Computed values

Task: estimate the PBEsol result for Hg4RbAs3 (P4/mmm).
Answer: density of states within about 0.2 eV of the Fermi energy 0.296 states/eV per atom

Task: estimate the PBE result for InScY2N4 (C2/m) (+2% biaxial strain in the (100) plane, other dimensions held).
Answer: mean distance to the closest neighbouring atom 2.376 Å, shortest N–neighbor distance in the first coordination shell 2.355 Å and distance from N to its farthest first-shell neighbor 2.474 Å

Task: estimate the r2SCAN result for Y2TaNbO8 (C2) (+1.5% uniaxial strain along [010]).
Answer: volume per atom 12.4 Å^3/atom

Q: What does SCAN give for SnHfS4 (Pc)?
A: The hole effective mass (harmonic mean over directions) is 0.597 m₀.

Task: estimate the GFN1-xTB (tight binding) result for PbSi5C6 (P3m1).
Answer: volume per atom 12.2 Å^3/atom

Q: What does PBEsol give for LuTaO4 (P-4m2)?
A: The volume per atom is 10.9 Å^3/atom.
Measurements on LuTaO4 (P2/c) find a volume of 11.92 Å³/atom (diffraction).

Q: What does rigid-ion Morse (force field) give for SrCaO2 (P-6m2) (+2% uniaxial strain along [1-100])?
A: The energy difference ΔE with respect to the unstrained lattice is 2.050 meV atom⁻¹ and the uniaxial stress σ (positive in tension) is 2.182 GPa.

Q: What does PBE give for FePtNi3 (I4mm) (+2% biaxial strain in the (001) plane, other dimensions held)?
A: The mean distance to the closest neighbouring atom is 2.561 Å, the shortest Fe–neighbor distance in the first coordination shell is 2.536 Å and the distance from Fe to its farthest first-shell neighbor is 2.671 Å.